Q: What does r2SCAN+rVV10 give for MoNi3As3 (Cm)?
A: The E_form is -0.27 eV per atom.

Q: What does r2SCAN+U give for Fe3InO6 (Ia-3)?
A: The net spin moment is 0.00 Bohr magnetons per atom.

Q: What does HSE06 give for Hf2ON2 (P1)?
A: The calculated minimum direct band gap is 3.29 eV, the crystal density is 10.48 g/cm³ and the energy above the convex hull of competing phases is 8 meV atom⁻¹.

Q: What does r2SCAN+rVV10 give for Ta3Te5 (C2/m)?
A: The largest atomic magnetic moment is 0.55 μB, the saturation magnetization is 0.00 T, the absolute spin polarisation at the Fermi level is 0.00 % and the lowest energy among non-FM spin configurations, referenced to FM is -14 meV per magnetic atom.

Q: What does r2SCAN give for Ti3RuGa2Ge3 (P21)?
A: The crystal density is 6.68 g/cm³, the energy above the convex hull of competing phases is 118 meV atom⁻¹, the crystal binding energy relative to isolated atoms is 4.66 eV per atom and the DOS at the Fermi level is 0.39 per eV per atom.

Q: What does r2SCAN give for the (210) surface of Nb6BeSn (Pm-3)?
A: The WF is 4.41 eV.

Q: What does r2SCAN give for MgSiO3 (C2/c)?
A: The V/N is 11.5 Å3/atom.
As measured, MgSiO3 (Pbca) has a volume of 10.39 Å³/atom (diffraction).

Q: What does r2SCAN give for Er2Al3N5 (P2/m)?
A: The V/N is 12.3 Å3/atom.

Q: What does r2SCAN+rVV10 give for IrAsO5 (P212121)?
A: The calculated minimum direct band gap is 0.90 eV.

Task: estimate the r2SCAN result for Zn2O (I-4m2).
Answer: crystal density 5.34 g/cm³, crystal binding energy relative to isolated atoms 2.74 eV per atom and DOS at the Fermi level 0.059 per eV per atom

Q: What does r2SCAN give for the (100) surface of Lu2WRu6Sn3 (Immm)?
A: The WF is 4.16 eV.

Q: What does r2SCAN+rVV10 give for ZnMnCrTe3 (P3m1)?
A: The net spin moment is 0.73 Bohr magnetons per atom.

Q: What does r2SCAN+U give for Mo3O5 (P21/c)?
A: The saturation magnetization is 0.25 T, the absolute spin polarisation at the Fermi level is 95 % and the lowest energy among non-FM spin configurations, referenced to FM is -229 meV per magnetic atom.

Q: What does r2SCAN give for NdVSbO (P4/nmm)?
A: The energy above the convex hull of competing phases is 67 meV atom⁻¹.

Q: What does HSE06 give for K2AgSb (Cmcm)?
A: The calculated minimum direct band gap is 1.95 eV.

Task: estimate the r2SCAN result for KGa3Te8Cl12 (R32).
Answer: clamped-ion permittivity ε_∞ computed with the r2SCAN functional 4.01

Task: estimate the r2SCAN result for CoPd2Be3 (P-3m1).
Answer: net spin moment 0.00 Bohr magnetons per atom

Q: What does r2SCAN give for Fe5B2P (I4/mcm)?
A: The E_form is -0.30 eV per atom.

Task: estimate the r2SCAN+rVV10 result for MnCuZnP2 (Cm).
Answer: crystal density 5.26 g/cm³, energy above the convex hull of competing phases 85 meV atom⁻¹, crystal binding energy relative to isolated atoms 3.55 eV per atom and DOS at the Fermi level 0.19 per eV per atom

Q: What does r2SCAN+rVV10 give for MnRh3Sb4 (Pmc21)?
A: The E_form is -0.43 eV per atom.

Q: What does r2SCAN+rVV10 give for a (101)-oriented surface of MgAgBi (Pnma)?
A: The surface energy per unit area is 0.59 J/m².

Q: What does r2SCAN give for Ba3Ti3H2O6 (Cmcm)?
A: The bulk modulus B is 100 GPa.

Q: What does r2SCAN give for BaBiCuF7 (P21/c)?
A: The V/N is 16.1 Å3/atom.

Task: estimate the HSE06 result for LiLu(NO3)4 (I-4).
Answer: V/N 28.6 Å3/atom